| Crystal | Space group | System | experiment | Functional | Remark | Maximum zone-center phonon frequency (no LO-TO splitting) [cm^-1] |
|---|---|---|---|---|---|---|
| Na2SiGeH6 | Pm | - | - | MACE-MPA-0+D3(BJ) (machine-learned potential) | without LO-TO splitting | 1846 |
| rock salt CdO | - | -2.4% uniaxial strain along [001], other dimensions held | unstrained CdO (rocksalt, Fm-3m): highest zone-centre phonon = 262 cm⁻¹ (infrared measurements) | HSE06 hybrid DFT | without LO-TO splitting | 317 |
| chalcopyrite AgAlSe2 | I-42d | +1% uniaxial strain along [100] | - | GGA-PBEsol | without LO-TO splitting | 353 |
| Bi4Sr3BaCs4 | I-42m | +0.8% biaxial strain in the (001) plane | - | GGA-PBEsol | without LO-TO splitting | 131 |
| Mg4SSe2Te | Pmm2 | - | - | MACE-MPA-0+D3(BJ) (machine-learned potential) | without LO-TO splitting | 343 |
| Al2BNP2 | Cm | - | - | HSE06 hybrid DFT | without LO-TO splitting | 873 |
| V2CN | P-6m2 | - | - | GGA-PBEsol | without LO-TO splitting | 723 |
| ordered PbSe0.6Te0.4 | Immm | - | - | GFN1-xTB (tight binding) | without LO-TO splitting | 184 |
| Y2CBr2 | R-3m | +2.4% shear strain between [11-20] and [0001] | - | DFT-LDA | without LO-TO splitting | 515 |
| GaInMn6C2 | Fm-3m | +1% uniaxial strain along [001] | - | GGA-PBEsol | without LO-TO splitting | 713 |
| CaSnF6 | P312 | at 4 GPa | - | GGA-PBEsol | without LO-TO splitting | 595 |
| Ti2MoAu | Fm-3m | - | - | EAM (force field) | without LO-TO splitting | 210 |
| Pt2TaSSe5 | P3m1 | +1.6% biaxial strain in the (0001) plane, other dimensions held | - | r2SCAN+D3(BJ) | without LO-TO splitting | 320 |
| CuAu2Pd5 | I4/mmm | - | - | EAM (force field) | without LO-TO splitting | 206 |
| InSc4YN6 | P3m1 | - | - | r2SCAN meta-GGA | without LO-TO splitting | 642 |
| rhombohedral BiBaO3 | - | +3.38% shear strain between [1-100] and [0001] | unstrained BiBaO3 (monoclinic distorted perovskite, C2/m): highest zone-centre phonon = 570 cm⁻¹ (Raman scattering) | PET-OMAD-S (machine-learned potential) | doubtful: the cells may differ in a second way, such as a distortion that only some of them made, so their differences needn't come from the stated change; without LO-TO splitting | 490 |
| IrCuAl4 | P4/mcc | - | - | HSE06 hybrid DFT | without LO-TO splitting | 368 |
| AlIrHfMg | F-43m | - | - | GGA-PBEsol | without LO-TO splitting | 337 |
| tetragonal BiOI | P4/nmm | - | - | rev-vdW-DF2 | without LO-TO splitting | 426 |
| ordered InP0.75As0.25 | P3m1 | - | - | PBEsol+D3 | without LO-TO splitting | 337 |
| Mo2Nb | Cmcm | at 4 GPa | - | HSE06 hybrid DFT | without LO-TO splitting | 278 |
| gamma-N | - | at 3 GPa | N2 (Pa-3) at ambient pressure: highest zone-centre phonon = 2328 cm⁻¹ (Raman) | rVV10 | without LO-TO splitting | 2324 |
| Al3GaAs3Sb | Cm | -1.5% biaxial strain in the (100) plane, other dimensions held | - | r2SCAN meta-GGA | without LO-TO splitting | 372 |
| SO2 | P212121 | at 4 GPa | SO2 (Aea2) at ambient pressure: highest zone-centre phonon = 1322 cm⁻¹ (infrared absorption) | PET-OMat-S+D3(BJ) (machine-learned potential) | without LO-TO splitting | 1244 |